{"compound": "Zr2InN", "space_group": "P63/mmc", "system": "+1% uniaxial strain along [0001]", "method": "rVV10", "V/N [Å³/atom]": 18.0}
{"compound": "Ca2CdCuO4", "space_group": "Cmmm", "method": "DFT-r2SCAN", "V/N [Å³/atom]": 13.0}
{"compound": "B7AlAs2Sb6", "space_group": "Pm", "method": "DFT-PBEsol", "V/N [Å³/atom]": 18.0}
{"compound": "As4 Ba1 Ca1 Cd4", "space_group": "Cmmm", "method": "SCAN", "theoretical Eg [eV]": 0.00}
{"compound": "Ge4 Hf1 Nb4 Ti2 Zr1", "space_group": "Amm2", "method": "SCAN", "average DOS within approximately ±0.4 eV of the Fermi level [states/eV per atom]": 0.522}
{"compound": "C1 Hf1 In1 Nb1", "space_group": "P-3m1", "method": "AM05", "average DOS within approximately ±0.2 eV of the Fermi level [states/eV per atom]": 0.290}
{"compound": "Ge1 Y1 Zr1", "space_group": "I4/mmm", "method": "DFT-r2SCAN", "V/N [Å³/atom]": 22.9}
{"compound": "Na2 Ni1 O3", "space_group": "C2/m", "method": "MACE-MPA-0 (machine-learned potential)", "Hill-averaged shear modulus GH [GPa]": 43.82, "isotropic Young's modulus in the Voigt–Reuss–Hill (VRH) scheme [GPa]": 108.9, "Poisson's ratio (Voigt–Reuss–Hill average)": 0.242, "polycrystalline P-wave velocity [km s⁻¹]": 5.706, "transverse elastic wave velocity in the polycrystal [km s⁻¹]": 3.326, "ΘD (elastic) [K]": 499.0}
{"compound": "C2 I1 K1 N2", "space_group": "C2/m", "system": "-1% [010] uniaxial strain", "method": "DFT-PBEsol", "V/N [Å³/atom]": 24.8}
{"compound": "O8 Sr2 Ti3", "space_group": "C2/m", "method": "DFT-PBEsol", "hole effective mass (harmonic mean over directions) [m_0]": 2.072}
{"compound": "Cd3ZnS2Te2", "space_group": "R3m", "method": "DFT-r2SCAN", "hole effective mass (harmonic mean over directions) [m_0]": 0.293, "Hill-averaged shear modulus GH [GPa]": 17.58, "isotropic Young's modulus in the Voigt–Reuss–Hill (VRH) scheme [GPa]": 47.28, "c11 [GPa]": 79.82, "c12 [GPa]": 37.47}
{"compound": "Cr1 Cs1 O8 S2", "space_group": "P-3", "method": "DFT-HSE06", "net magnetization [Bohr magnetons per atom]": 0.25, "lab value": "saturation moment per atom 0.25 μB (powder, 1.8 K, magnetisation against field)"}
{"compound": "In1 La2 O2", "space_group": "I4/mmm", "method": "HSEsol+SOC", "theoretical Eg [eV]": 0.00}
{"compound": "LaCoSb2", "space_group": "P4/nmm", "method": "MACE-MPA-0 (machine-learned potential)", "ΔHf [eV per atom]": -0.67}
{"compound": "KTlInF7", "space_group": "Immm", "system": "Imm2 order with 100% unlike pairs", "method": "DFT-r2SCAN", "remark": "doubtful", "hole effective mass (harmonic mean over directions) [m_0]": 3.489}
{"compound": "Fe2 Ge1 Ni3", "space_group": "P-3m1", "method": "DFT-PBEsol", "unit-cell parameter a [angstrom]": 3.971, "length of lattice vector c [angstrom]": 9.855, "ρ_calc [g/cm³]": 8.893, "average nearest-neighbor distance [angstrom]": 2.354, "smallest first-neighbour distance of iron [angstrom]": 2.317, "longest Fe–neighbour distance in the first coordination sphere [angstrom]": 2.690}